DFT results

PBEsol+DMFT run on Co3 Mn1 in P-6m2 finished: theoretical band gap Eg = 0.00 eV
HSE12s run on AlS2 in P-1 finished: theoretical band gap Eg = 2.54 eV
PBEsol+DMFT run on Mo1 Ni1 O6 Te1 in P2₁2₁2 (remark: not the ground state) finished: theoretical band gap Eg = 2.83 eV
HSE06 hybrid DFT run on GeC in P-4m2, on the lattice of SiC finished: theoretical band gap Eg = 0.00 eV
HSE12 run on La1 O9 Ta3 in Pnma finished: theoretical band gap Eg = 4.71 eV; vs experiment: La1 O9 Ta3 (perovskite): band gap 3.87 eV
DD-RSH-CAM run on Cd1 Cu2 Hf1 Se4 in I-42m, +0.5% uniaxial strain along [001] finished: theoretical band gap Eg = 2.37 eV
HSE06+D3(BJ) run on Mo3 S2 Te4 in P3m1 finished: theoretical band gap Eg = 0.00 eV
r2SCANh run on α-SnSe in Pnma, +1.5% uniaxial strain along [001] finished: theoretical band gap Eg = 1.25 eV; vs experiment: unstrained SnSe (orthorhombic Pnma layered): band gap 0.94 eV (powder, 300 K, diffuse reflectance)
HSE06 hybrid DFT run on rhombohedral KNbO3 in R3m, -4.5% biaxial strain in the (11-20) plane, other dimensions held finished: theoretical band gap Eg = 3.36 eV
vdW-DF-C09 run on Cd1 Pb3 S4 in P4/mmm, P4/mmm order (remark: doubtful: the gap is so narrow that the bands may be crossed or inverted) finished: theoretical band gap Eg = 0.09 eV
r2SCAN0 run on C2H12F6N6Ti in C2/m, +1.2% biaxial strain in the (001) plane finished: theoretical band gap Eg = 5.61 eV
GW (G0W0@r2SCAN) run on B-tantalum pentoxide, +1.5% biaxial strain in the (001) plane finished: theoretical band gap Eg = 4.56 eV; vs experiment: unstrained Ta2O5 (Amm2): band gap 4.0 eV (powder, diffuse reflectance)
DFT-LDA run on Ag5 Au1 in C2/m, at 16 GPa finished: theoretical band gap Eg = 0.00 eV
SCAN0 run on O12 Sc6 W1 in R-3, +2% uniaxial strain along [1-100], other dimensions held finished: theoretical band gap Eg = 5.71 eV
mBJ run on Au2 Ge1 Se3 in Cmc2₁, +0.75% biaxial strain in the (100) plane finished: theoretical band gap Eg = 1.15 eV
rev-vdW-DF2 run on Hf4 Se5 Sn1 Te5 in P3m1 finished: theoretical band gap Eg = 0.00 eV
mBEEF run on Ca1 Pd5 in F-43m finished: theoretical band gap Eg = 0.00 eV
r2SCAN0 run on As1 Ba4 Br2 Sb1 in I-4m2, on the lattice of Sr4SbAsBr2 finished: theoretical band gap Eg = 1.38 eV
M06-HF run on Cs2 Cu1 K1 Rb2 Sb2 in R-3m finished: theoretical band gap Eg = 5.31 eV
HSE12s run on Nb1 Pd2 in Immm finished: theoretical band gap Eg = 0.00 eV
DD-r2SCANH run on Sc2AsSbO8 in Cmmm finished: theoretical band gap Eg = 3.78 eV
r2SCAN+SOC run on Ta2Si in I4/mcm, +1.6% uniaxial strain along [100] finished: theoretical band gap Eg = 0.00 eV; vs experiment: unstrained Ta2Si (I4/mcm): band gap 0 eV (metallic, no gap)
GLLB-SC run on C6N4 in P21/c finished: theoretical band gap Eg = 3.18 eV
r2SCAN meta-GGA run on Ge3 Nb2 V2 in R-3m, on the lattice of Ti2Nb2Ge3 finished: theoretical band gap Eg = 0.00 eV